Calculated properties

LDA run on KInClBr in Amm2 (remark: doubtful: it includes the strain energy of another functional's geometry) finished: ΔE_f = -1.41 eV/atom
HSE06@PBE run on SiCO4 in P2 finished: theoretical band-gap energy = 8.62 eV
LDA run on FeCoB in Ima2, +0.75% biaxial strain in the (001) plane finished: spin polarization around the Fermi energy = -30.25 %, maximum site-projected spin moment = 1.754 μB, energy difference ΔE with respect to the unstrained lattice = 1.331 meV/atom, average in-plane stress (tensile positive) = 3.474 GPa
PBEsol run on Ge3S2Se in Immm finished: ΔE_f = -0.25 eV/atom
PBEsol run on MnFeCo in I4mm, under uniaxial strain of -2% in the [110] direction (remark: doubtful) finished: D(E) averaged from about 0.2 eV below to about 0.2 eV above E_F = 1.376 states/eV per atom, mean carrier speed at the Fermi energy = 2.780 10⁵ m/s, spin polarization around the Fermi energy = -22.66 %, maximum site-projected spin moment = 1.451 μB, energy difference ΔE with respect to the unstrained lattice = 2.777 meV/atom, uniaxial normal stress (compression negative) = -4.497 GPa
rev-vdW-DF2 run on zinc-blende InP in F-43m, +1% biaxial strain in the (001) plane finished: mean atomic volume = 26.3 Å³ per atom; vs experiment: unstrained InP (F-43m): volume 25.03 Å³/atom (diffraction)
PBEsol run on PtIrSi2 in Pmn21, -1% biaxial strain in the (001) plane finished: maximum distance from Pt to its first-shell neighbors = 2.991 Å, strain perpendicular to the (001) plane = 0.897 %
r2SCAN run on Mg2CdZn2Se5 in Imm2 finished: density = 4.509 g/cm3, mean nearest-neighbour (NN) spacing = 2.526 Å, unit cell dimension a = 4.137 Å, unit cell dimension b = 4.140 Å, unit cell dimension c = 29.53 Å, mean bond length between the Se site and its 4 nearest neighbours = 2.543 Å
r2SCAN run on GaAl7P8 in Pm, under uniaxial strain of -2% in the [010] direction finished: static k value = 9.8
AM05 run on RbKH4N2 in Pm (remark: doubtful) finished: direction-averaged hole mass m_h (harmonic mean) = 1.478 m_e
PBEsol run on mercury gallium sulfide (HgGa2S4) in Fmm2 finished: mean atomic volume = 21.9 Å³ per atom; vs experiment: HgGa2S4 (I-4): volume 22.21 Å³/atom (diffraction)
PBEsol run on Zn2TiGeO6 in R3 finished: density = 5.839 g/cm3, mean nearest-neighbour (NN) spacing = 1.902 Å, unit cell dimension a = 5.053 Å, unit cell dimension c = 13.40 Å, mean bond length between the Ti site and its 6 nearest neighbours = 1.976 Å
PBE run on SrAl4 in I4/mmm finished: mean atomic volume = 22.4 Å³ per atom
r2SCAN run on L12 YIn3 finished: D(E) averaged from about 0.2 eV below to about 0.2 eV above E_F = 0.420 states/eV per atom, mean carrier speed at the Fermi energy = 7.553 10⁵ m/s, modulus of rigidity (Hill average) = 28.80 GPa, Hill Young's modulus E_H = 74.56 GPa, C11 = 98.17 GPa, C12 = 41.57 GPa
PBE run on WS2, sheet, +2% biaxial strain in its plane finished: mean in-plane 2D stress (positive = tensile) = 2.569 N/m
PBE run on Hf5Ge3 in P63/mcm, ε_biax = -1.5% in the (10-10) plane finished: D(E) averaged from about 0.4 eV below to about 0.4 eV above E_F = 0.498 states/eV per atom, energy difference ΔE with respect to the unstrained lattice = 7.527 meV/atom, average in-plane stress (tensile positive) = -4.133 GPa
LDA run on In2Ga2AlAs5 in Imm2, ε_biax = +3.6% in the (001) plane finished: energy difference ΔE with respect to the unstrained lattice = 17.80 meV/atom, average in-plane stress (tensile positive) = 3.110 GPa
HSE06 run on ScSbSeTe2, two-dimensional structure finished: theoretical band-gap energy = 1.32 eV
PBEsol run on Pb2Hg2S3Se in P3m1, at p = 1.5 GPa finished: unit cell dimension a = 4.207 Å, unit cell dimension c = 15.38 Å, density = 6.979 g/cm3, mean nearest-neighbour (NN) spacing = 2.637 Å, minimum distance from Se to its nearest neighbors = 2.611 Å, maximum distance from Se to its first-shell neighbors = 2.611 Å
PBEsol run on CoNiSi2 in Pmn21, +3% biaxial strain in the (100) plane, other dimensions held finished: D(E) averaged from about 0.2 eV below to about 0.2 eV above E_F = 0.380 states/eV per atom, energy difference ΔE with respect to the unstrained lattice = 27.07 meV/atom, average in-plane stress (tensile positive) = 11.61 GPa
MACE-MPA-0 (machine-learned potential) run on Ca2AlNbO6 in P4/mmm finished: bulk modulus K = 180 GPa
HSE06@PBE run on CdPSe3 in R-3, ε_biax = -1% in the (0001) plane finished: theoretical E_g^dir = 2.425 eV
PBE run on Cr2HfZrN4 in P2/m, on the lattice of Cr2HfTiN4 finished: mean nearest-neighbour (NN) spacing = 2.104 Å, mean bond length between the Zr site and its 6 nearest neighbours = 2.207 Å
PET-MAD-S 1.6 (machine-learned potential) run on CoNiSi4 in R-3m, under uniaxial strain of -0.8% in the [0001] direction finished: mean atomic volume = 12.6 Å³ per atom